Simulation summary

Task: estimate the DFT (r2SCAN) result for chalcopyrite-type CuPN2 (-2.4% uniaxial strain along [001]) (remark: doubtful).
Answer: direction-averaged hole mass mh (harmonic mean) 2.155 m₀

Q: What does r2SCAN+rVV10 give for the In-Pd-Au-Sn compound In2PdAu3Sn3 (No. 156)?
A: The heat of formation is -0.18 eV/atom.

Q: What does DFT (LDA) give for Ge3SeTe2 (No. 59)?
A: The calculated band gap is 0.41 eV.

Task: estimate the PET-OMat-S (machine-learned potential) result for the Nb-Ru-Mo compound Nb4Ru2Mo3 (No. 164).
Answer: B0 225 GPa

Task: estimate the r2SCAN+D3(BJ) result for ScICl (No. 1) (+0.75% biaxial strain in the (001) plane).
Answer: strain-induced change in total energy 0.532 meV atom⁻¹ and mean in-plane normal stress in the tension-positive convention 0.532 GPa

Q: What does v2-sregTM give for the Fe-Co compound FeCo3 (No. 221)?
A: The near-Fermi-level density of states (DOS, window half-width ≈ 0.2 eV) is 0.730 states/eV per atom, the Fermi velocity averaged over the Fermi surface is 4.043 10⁵ m/s, the spin polarization near the Fermi level is -60.21 % and the largest single-site spin moment (m_max) is 2.616 Bohr magnetons.

Q: What does DFT-PBEsol give for the Zn-Ga-Al compound Zn2GaAl (No. 12) (-2.4% biaxial strain in the (001) plane)?
A: The volume is 14.9 Å³ per atom.

Q: What does vdW-DF2 give for rubidium sodium rhodium fluoride (RbNaRhF6) (No. 149)?
A: The heat of formation is -2.43 eV/atom.

Q: What does DFT (LDA) give for BaAgPS4 (No. 82)?
A: The calculated band gap is 2.35 eV.

Task: estimate the r2SCAN+rVV10 result for carbon ditelluride (No. 60).
Answer: calculated band gap 0.90 eV

Task: estimate the TM result for the Cd-Pd-Zn compound CdPd5Zn2 (No. 131) (remark: doubtful: it includes the strain energy of another functional's geometry).
Answer: heat of formation -0.41 eV/atom

Task: estimate the DFT (r2SCAN) result for LiAgSiSSe2 (No. 4).
Answer: volume 22.5 Å³ per atom

Q: What does PET-OMat-S (machine-learned potential) give for LaInSeTe (No. 160)?
A: The softest optical mode frequency at q = 0 (negative if unstable) is 46.55 cm⁻¹.

Q: What does r2SCAN+D3(BJ) give for Ti2PtS6 (P-3m1)?
A: The mass density is 4.659 g/cm³, the average nearest-neighbor distance is 2.409 angstrom, the a-axis length is 3.456 angstrom, the cell parameter along the c axis is 16.64 angstrom and the average of the 6 shortest interatomic distances from the Ti site is 2.429 angstrom.

Task: estimate the PBEsol+SOC result for the Hf-W-Al-Ga compound Hf2WAl2Ga (No. 12) (+6.75% shear strain between [001] and [010]).
Answer: near-Fermi-level density of states (DOS, window half-width ≈ 0.2 eV) 0.670 states/eV per atom

Measurements on unstrained IrSn2 (Fm-3m) find a volume of 21.22 Å³/atom (diffraction).
Task: estimate the PET-MAD-S 1.6 (machine-learned potential) result for the Ir-Sn compound IrSn2 (No. 225) (-0.75% biaxial strain in the (110) plane).
Answer: volume 21.4 Å³ per atom